ZrTiN2 (P4/mmm), at 1.5 GPa | DFT-PBEsol | relative volume change -0.534 %
SnSi6Ge7 (R3), (0001)-plane biaxial strain: -1.6% | GFN1-xTB (tight binding) | strain energy per atom 5.988 meV atom⁻¹ | mean in-plane stress σ_∥ (positive = tensile) -2.579 GPa
ordered NiGe0.5Si0.5 (P2_1/m), (001)-plane biaxial strain: +2% | DFT-PBEsol | cell parameter a 5.333 Å | lattice constant b 3.438 Å | lattice constant c 5.544 Å | crystal density 7.125 g/cm3 | average nearest-neighbor distance 2.306 Å | distance from germanium to the closest atom in its first coordination shell 2.340 Å
TiPBr (P-6m2), (0001)-plane biaxial strain: +0.75% | vdW-DF2 | min. optical phonon freq. at Γ (imag. as negative) 14.79 cm⁻¹
ordered Ta0.6Nb0.4C (C2/m), (010)-plane biaxial strain: +1.2% | DFT-PBEsol | DOS near E_F (about ±0.2 eV) 0.339 states/eV per atom | strain energy per atom 5.891 meV atom⁻¹ | mean in-plane stress σ_∥ (positive = tensile) 7.784 GPa
lithium hydroxide (LiOH) (R3m) | DFT-r2SCAN | mean atomic volume 8 Å3/atom; vs experiment: LiOH (P4/nmm): volume 9.08 Å³/atom (diffraction)
HfSSe, two-dimensional structure | DFT-HSE06 | ionization potential 6.2 eV
cadmium chloride (CdCl2) (R-3m), (0001)-plane biaxial strain: +1% | PBE+D3(BJ) | mean atomic volume 25 Å3/atom; vs experiment: unstrained CdCl2 (R-3m): volume 24.94 Å³/atom (diffraction)